PBEsol run on Pb5SiC2 in P3m1, +1.5% biaxial strain in the (0001) plane finished: V/N = 23.2 Å^3/atom
EAM (force field) run on Pt2Cu in I4/mmm, #139 finished: V/N = 13.6 Å^3/atom
PBEsol run on ScInO3 in R3c, #161, (10-10)-plane biaxial strain: -1% finished: V/N = 12.0 Å^3/atom
PBEsol run on Cu2InGaO4 in P2/m, #10 finished: V/N = 12.3 Å^3/atom
PBE run on SnCdSSe in Pmm2, #25 finished: V/N = 32.1 Å^3/atom
PBEsol run on TiW2 in Fmmm, #69 finished: V/N = 15.7 Å^3/atom
PBE run on WTiO4 in Cmmm, #65, uniaxial strain ε = -1% along [001] finished: V/N = 10.9 Å^3/atom
PBE run on indium(I) chloride in Pm-3m, #221 finished: V/N = 28.5 Å^3/atom [experimental value: InCl (P213): volume 29.56 Å³/atom (diffraction)]
PBE run on Sr3CrN3 in P6_3/m, #176, pressure: 10 GPa finished: V/N = 17.4 Å^3/atom
PET-OMAD-S (machine-learned potential) run on Sc2InGaN4 in C2 finished: V/N = 11.1 Å^3/atom
PBEsol run on Ru3Ir in P-3m1 finished: V/N = 13.5 Å^3/atom
BLYP run on cubic caesium cadmium chloride in Pm-3m, #221, (001)-plane biaxial strain: +3% finished: V/N = 33.8 Å^3/atom [experimental value: unstrained CsCdCl3 (Pm-3m): volume 28.12 Å³/atom (diffraction)]
PBE+U run on K2Cr8O17 in C2/m, #12 finished: V/N = 13.0 Å^3/atom
Stillinger-Weber (force field) run on Zn3S2Te in P3m1, #156, (0001)-plane biaxial strain: -2% finished: V/N = 22.5 Å^3/atom
PBE+D3(BJ) run on BeBrCl in Ima2, #46, uniaxial strain ε = +2% along [001] finished: V/N = 24.7 Å^3/atom
PBE run on RhPb in P6_3/mmc, #194 finished: V/N = 21.3 Å^3/atom [experimental value: RhPb (P6/mmm): volume 20.61 Å³/atom (diffraction)]
LAK run on Sn2Ge5Si in P3m1, #156, uniaxial strain ε = +2.25% along [0001] finished: V/N = 27.3 Å^3/atom
Stillinger-Weber (force field) run on Hg5Se2Te3 in C2, #5, (001)-plane biaxial strain: -3% finished: V/N = 30.5 Å^3/atom
rigid-ion Morse (force field) run on MgZnO2 in P-4m2, at 12 GPa finished: V/N = 11.0 Å^3/atom
LDA run on Pb2SSe in R-3m, #166, pressure: 2 GPa finished: V/N = 25.0 Å^3/atom
MACE-MPA-0+D3(BJ) (machine-learned potential) run on moschelite (mercury(I) iodide) in I4/mmm, #139, uniaxial strain ε = +0.75% along [100] finished: V/N = 36.3 Å^3/atom [experimental value: unstrained HgI (I4/mmm): volume 35.39 Å³/atom (diffraction)]
PET-OMat-S (machine-learned potential) run on PdCo2 in P-3m1, #164 finished: V/N = 12.6 Å^3/atom
PBE run on W6PtAl in Pm-3, +1% biaxial strain in the (001) plane finished: V/N = 16.1 Å^3/atom
PBEsol run on silicon carbide in Pmma, #51 finished: V/N = 10.7 Å^3/atom [experimental value: SiC (R3m): volume 10.36 Å³/atom (diffraction)]